Computed values

We ran HSEsol on KAgBiCl5 in P-1 (spin-unpolarized) and found that its energy of formation is -1.2 eV/atom.
We ran DFT (r2SCAN) on Ta2SiAs3 in P-4m2 and found that its energy of formation is -0.4 eV/atom.
We ran DFT (r2SCAN) on AgNb2Se4 in Pnma and found that its energy of formation is -0.9 eV/atom.
When ZrAgCd in P63/mmc is calculated with DFT (r2SCAN), the energy of formation is -0.1 eV/atom.
When ThFe2SiC in Cmcm is calculated with DFT-PBEsol, the energy of formation is -0.6 eV/atom.
We ran hybrid DFT (HSE06) on K2ZrO3 in Pnma and found that its energy of formation is -2.5 eV/atom.
We ran DFT (r2SCAN) on Mg3Mo2O9 in Pnma (spin-unpolarized) and found that its energy of formation is -2.5 eV/atom.
When KRh2As2 in I4/mmm is calculated with DFT (r2SCAN), the energy of formation is -0.7 eV/atom.
We ran r2SCAN+rVV10 on KInSe2 in I4/mcm and found that its energy of formation is -1.1 eV/atom.
When BaCdAsF in P4/nmm is calculated with r2SCAN+rVV10, the energy of formation is -2.1 eV/atom.
When Be2Sn2AsP3 in C2 is calculated with r2SCAN+rVV10, the energy of formation is -0.3 eV/atom.
When RbSnIO6 in P6322 is calculated with DFT (r2SCAN), the energy of formation is -1.1 eV/atom.
We ran DFT (r2SCAN) on V13Mo26C26O in R3 (spin-unpolarized) and found that its energy of formation is -0.3 eV/atom.
When Y4PtSe3 in I4/mmm is calculated with optB86b-vdW, the energy of formation is -1.7 eV/atom.
When Ba2FeNbO6 in Fm-3m is calculated with r2SCANh, the energy of formation is -2.9 eV/atom.
When Ba17Ca9PdO27 in Cm is calculated with PBE0, the energy of formation is -2.6 eV/atom.
We ran DFT (r2SCAN) on YSn3 in Cmcm and found that its energy of formation is -0.5 eV/atom. Experimentally, YSn3 (Pm-3m) has a formation enthalpy of -209.2 kJ/mol (calorimetry).
When eta-Fe5Si3 is calculated with DFT (r2SCAN), the energy of formation is -0.2 eV/atom. As measured, it has a formation enthalpy of -245 kJ/mol, or -0.317 eV/atom (298 K).
We ran DFT (r2SCAN) on SmGaTe2 in R-3m and found that its energy of formation is -1.1 eV/atom.
When ZrAl31Bi16Sb16 in C2 is calculated with r2SCAN+rVV10, the energy of formation is -0.1 eV/atom.
When CaCu7P8N16 in I-4 is calculated with B3LYP, the energy of formation is -0.1 eV/atom.
We ran r2SCAN+rVV10 on spinel MgRh2O4 in Fd-3m and found that its energy of formation is -1.5 eV/atom.
We ran DFT (r2SCAN) on As2O5 in C2/c (spin-unpolarized) and found that its energy of formation is -1.1 eV/atom. In experiments on As2O5 (orthorhombic, P212121), the formation enthalpy is -924.9 kJ/mol (298.15 K).
When CrGeO4 in Cmmm is calculated with r2SCAN+U, the energy of formation is -2.0 eV/atom.
When C6H5N3 in P21/m is calculated with DFT (r2SCAN), the energy of formation is 0.1 eV/atom.
When LiZrPd6 in P4/mmm is calculated with DFT (r2SCAN), the energy of formation is -0.6 eV/atom.
When La6WO12 in R-3 (no spin) is calculated with DFT (r2SCAN), the energy of formation is -3.5 eV/atom. Experimentally, La6WO12 (phase not stated) has a formation enthalpy of -6412 kJ/mol.
When Hf2Ag in I4/mmm is calculated with DFT (r2SCAN), the energy of formation is -0.1 eV/atom.
We ran DFT (r2SCAN) on HfZrO in P3m1 and found that its energy of formation is -1.9 eV/atom.
When BiSiTe3 in P-31m is calculated with optB86b-vdW, the energy of formation is -0.2 eV/atom.
We ran DFT (r2SCAN) on PbO2 in Pnma and found that its energy of formation is -0.9 eV/atom. In experiments on PbO2 (rutile, P42/mnm), the formation enthalpy is -277 kJ/mol (298 K).
We ran DFT (r2SCAN) on V6IrSi in F4132 and found that its energy of formation is -0.5 eV/atom.